First-principles data

As measured, unstrained NaI (Fm-3m) has a volume of 33.90 Å³/atom (diffraction). With DFT-PBE, we obtain for B1 sodium iodide (-0.5% equibiaxial strain in (111)) a volume of 35 Å³/atom.
Calculations on orthorhombic Ge2 Ir1 Ni1 [Pmn21] (-0.5% equibiaxial strain in (001)) with DFT-PBE yield a lattice constant a of 3.611 Å, a lattice constant b of 5.362 Å, a lattice constant c of 6.182 Å, a density of 10.99 g/cm³, a mean distance to the nearest neighbour of 2.429 Å and a shortest distance from Ir to its first shell of neighbours of 2.428 Å.
Calculations on trigonal C2 Si1 Zr1 [P3m1] with DFT-r2SCAN yield a theoretical smallest direct gap of 1.440 eV.
Calculations on trigonal Re1 Ru1 [P-3m1] with SevenNet-l3i5 (machine-learned potential) yield a formation energy of 0.0 eV/atom.
With GFN1-xTB (tight binding), we obtain for monoclinic Ge1 N8 Si5 [Pm] (-1.5% equibiaxial strain in (001)) a volume of 11 Å³/atom.
Calculations on Sc4GaN5 [R-3m] with DFT-PBEsol yield a theoretical band gap of 0.3 eV.
With PET-OMAD-S (machine-learned potential), we obtain for rhombohedral Hg1 Li4 Rh2 Si1 [R3m] a lowest optical phonon at the zone centre (negative if imaginary) of 64.24 cm⁻¹.
Calculations on trigonal Hg2 S1 Se1 [P3m1] with PET-OMAD-S+D3(BJ) (machine-learned potential) yield a volume of 26 Å³/atom.
Experimentally, unstrained NiSi (Pnma) has a volume of 12.10 Å³/atom (diffraction). Calculations on B20 nickel monosilicide [P213] (+2.4% strain applied along the [111] axis) with DFT-PBEsol yield a volume of 11 Å³/atom.
Calculations on orthorhombic K1 La1 O6 Zr2 [Amm2] with HSE06@PBE yield a theoretical smallest direct gap of 5.609 eV.
Calculations on monoclinic Ag3 In3 Li2 [Cm] (+3% equibiaxial strain in (001)) with DFT (LDA) (remark: doubtful: the k-mesh, or the interpolation on it, may be too coarse) yield a density of states within about 0.2 eV of the Fermi level of 0.324 states/eV per atom.
Calculations on monoclinic titanium orthosilicate [C2] with DFT-r2SCAN (remark: doubtful) yield a hole mass (harmonic mean over directions) of 1.711 m_e.
When FeBr2 (P-3m1) is measured, the volume is 25.63 Å³/atom (293 K, diffraction). Calculations on tetragonal iron(II) bromide [P42/mnm] with vdW-DF-C09 (remark: not the ground state) yield a volume of 23 Å³/atom.
Calculations on monoclinic Ge2 Se1 Sn2 Te3 [Cm] with TPSS (remark: doubtful: the gap is so narrow that the bands may be inverted) yield an electron effective mass of 0.28 m_e.
Calculations on WMo2C3 [P-6m2] with DFT-r2SCAN yield a lattice constant a of 2.915 Å, a lattice constant c of 8.483 Å, a density of 10.95 g/cm³, a mean distance to the nearest neighbour of 2.198 Å, a shortest distance from C to its first shell of neighbours of 2.196 Å and a longest distance from C to its first shell of neighbours of 2.199 Å.
With DFT-r2SCAN, we obtain for rhombohedral C1 Ge4 Hf1 Si4 [R3m] (external pressure of 2.5 GPa) a density of states within about 0.2 eV of the Fermi level of 0.437 states/eV per atom.
Experimentally, unstrained TiO2 (anatase, I41/amd) has a hole mass of 0.8 m_e (298 K). With DFT-PBE, we obtain for rutile (titanium dioxide) (-0.75% equibiaxial strain in (001)) a hole mass (harmonic mean over directions) of 2.319 m_e, an energy relative to the unstrained cell of 1.263 meV/atom and a mean in-plane stress, positive in tension of -2.563 GPa.
With MACE-MPA-0 (machine-learned potential), we obtain for orthorhombic Co1 La2 O4 [Cmmm] (remark: not the ground state) a bulk modulus of 132 GPa.
With DFT-PBEsol, we obtain for tetragonal barium iron niobate [P4/mmm] (+3% strain applied along the [100] axis) (remark: not the ground state) a volume of 13 Å³/atom.
With DFT-PBE, we obtain for MgZrO3 [Cm] (-3.6% biaxial strain in the (001) plane) a volume of 12 Å³/atom.
With EAM (force field), we obtain for hexagonal iron palladium [P63/mmc] a volume of 13 Å³/atom.
Calculations on Sn3Bi2 [Pn-3m] (+4.5% uniaxial strain along [111]) with DFT-PBE yield a lattice constant a of 7.327 Å, a density of 6.555 g/cm³, a mean distance to the nearest neighbour of 3.168 Å, a shortest distance from Bi to its first shell of neighbours of 3.165 Å, a longest distance from Bi to its first shell of neighbours of 3.187 Å and a mean transverse strain of -2.213 %.
Calculations on tetragonal Co6 Mo1 Ta1 [P4/mmm] with DFT-PBEsol yield a volume of 11 Å³/atom.
With PBE+U, we obtain for monoclinic Cr1 F3 O1 Tl1 [P21] a largest spin moment on one atom of 2.370 μB.
Calculations on ScVTe4 [P-6m2] with DFT (LDA) yield a density of states within about 0.2 eV of the Fermi level of 0.591 states/eV per atom, a spin polarisation near the Fermi level of -1.19 % and a largest spin moment on one atom of 1.178 μB.
Calculations on Na2MnSnTe4 [Cm] with DFT-PBE yield a density of states within about 0.2 eV of the Fermi level of 0.438 states/eV per atom, a spin polarisation near the Fermi level of 33.14 % and a largest spin moment on one atom of 3.619 μB.
With DFT-PBEsol, we obtain for trigonal Ag1 In1 [P-3m1] (+3% equibiaxial strain in (0001)) a volume of 21 Å³/atom.
With PET-OMat-S (machine-learned potential), we obtain for monoclinic In1 N4 Sc1 Y2 [P2/m] (-0.8% equibiaxial strain in (001)) an energy relative to the unstrained cell of 2.027 meV/atom and a mean in-plane stress, positive in tension of -3.027 GPa.
With DFT-r2SCAN, we obtain for monoclinic N4 Nb1 O4 Ta3 [Cm] a lattice constant a of 13.09 Å, a lattice constant b of 3.862 Å, a lattice constant c of 6.741 Å, a density of 7.733 g/cm³, a mean distance to the nearest neighbour of 1.941 Å and a β of the conventional cell of 107.7 °.
With MACE-MPA-0 (machine-learned potential), we obtain for trigonal Ge1 Hf1 O4 [P321] (remark: without LO-TO splitting) a highest zone-center phonon of 912 cm-1.
In the lab, InP (F-43m) shows a shear modulus of 34.3 GPa (isotropic average of measured elastic constants) and a Young's modulus of 86 GPa. With DFT-PBE, we obtain for WZ indium phosphide a shear modulus (Hill average) of 30.55 GPa, a Young's modulus (Hill average) of 78.23 GPa, an elastic constant C11 of 103.5 GPa, an elastic constant C12 of 42.23 GPa and an elastic constant C13 of 31.03 GPa.
Calculations on trigonal Cr1 Mo1 N4 W2 [P-3m1] (-0.75% strain applied along the [11-20] axis) with WC (remark: doubtful) yield a density of states within about 0.2 eV of the Fermi level of 0.450 states/eV per atom.